DFT results

LuH$_2$Se$_2$Cl [P2$_1$/m, #11] by HSE06 → theoretical minimum direct band gap 2.756 eV
Mg$_2$SiO$_4$ (dimagnesium silicate) [Cmc2$_1$, #36], biaxially strained by -1.2% in the (001) plane by HSE06 → theoretical minimum direct band gap 6.887 eV; vs expt.: unstrained Mg2SiO4 (forsterite, Pnma): band gap = 8.7 eV (300 K, normal-incidence specular reflectance)
Cd2Zn2S3Te [Amm2], at 4 GPa by r2SCAN → theoretical minimum direct band gap 0.708 eV
Li$_4$SrAs$_2$ [R$\bar{3}$m, #166], with the lattice vectors of Li$_4$SrP$_2$ by r2SCAN+D3(BJ) → theoretical minimum direct band gap 2.001 eV
YNbO$_4$ (yttrium orthoniobate) [P2/c, #13], with the lattice vectors of InNbO$_4$ by GW (G₀W₀@r2SCAN) → theoretical minimum direct band gap 5.393 eV; vs expt.: unstrained YNbO4 (monoclinic fergusonite, C2/c): band gap = 4.55 eV (powder, UV-vis diffuse reflectance)
Cd$_2$HgZnS$_4$ [R3m, #160] by evGW0@r2SCAN → theoretical minimum direct band gap 1.562 eV
BaZnBiH [P3m1, #156] by HSE06 → theoretical minimum direct band gap 0.953 eV
Rb$_2$TlPO$_4$ [Imm2, #44], with the lattice vectors of K$_2$TlPO$_4$ by GW (G₀W₀@r2SCAN) → theoretical minimum direct band gap 6.099 eV
N$_3$Cl (chlorine azide) [Cmc2$_1$, #36] by vdW-DF3-opt2 → theoretical minimum direct band gap 1.954 eV
Cd2Ge2AsP3 [C2], +2% uniaxial strain along [100], other dimensions held by HSE06 → theoretical minimum direct band gap 1.206 eV, strain energy per atom 3.362 meV atom⁻¹, tension-positive uniaxial stress 2.296 GPa
AlSb (aluminium antimonide) [P4$_2$/mnm, #136], with the lattice vectors of GaSb by GW (G₀W₀@HSE06) → theoretical minimum direct band gap 1.832 eV; vs expt.: unstrained AlSb (zincblende, F-43m): smallest direct gap = 2.22 eV (298 K, electroreflectance)
Al2PSb [Pmn21] by vdW-DF3-opt2 → theoretical minimum direct band gap 0.504 eV